Simulation summary

DFT (PBEsol) predicts that wurtzite MgSe [P63mc] (+3.6% biaxial strain in the (11-20) plane) has a volume of 27 Å³/atom. r2SCAN+D3(BJ) gives Ca₂Mg₂Au₄AlGa [C222, orthorhombic] a volume of 21 Å³/atom. r2SCAN+D3(BJ) predicts that Ba₂GaNbO₆ [Fm3̄m, cubic] has a volume of 13 Å³/atom. PBEsol+SOC gives Pd3Rh [Pm-3m] a volume of 14 Å³/atom. HSE06 hybrid DFT predicts that hcp Sc [P63/mmc] has a volume of 25 Å³/atom. Experiment gives Sc (P63/mmc) a volume of 24.81 Å³/atom (diffraction). DFT-LDA predicts that Ca₆PtAg [Amm2, orthorhombic] has a volume of 29 Å³/atom. r2SCAN meta-GGA predicts that LN-type zinc metatitanate has a volume of 10 Å³/atom. r2SCAN meta-GGA gives Ta₄Cr₃ [P6/mmm, hexagonal] (ε_[0001] = +1.2%, uniaxial) a volume of 15 Å³/atom. DFT (PBEsol) gives Na2CaHfTe4 [P2/m] (-1.6% biaxial strain in the (001) plane) a volume of 29 Å³/atom. r2SCAN meta-GGA predicts that SnGe₄C [I4̄m2, tetragonal] (pressurized to 3 GPa) has a volume of 20 Å³/atom. PET-MAD-S 1.6+D3(BJ) (machine-learned potential) gives zircon lutetium orthovanadate a volume of 13 Å³/atom. When it is measured, the volume is 12.80 Å³/atom (298 K, diffraction). HISS gives MgCdSc₈Zr₂ [I4/mmm, tetragonal] (under biaxial strain of -0.8% in the (110) plane) a volume of 24 Å³/atom.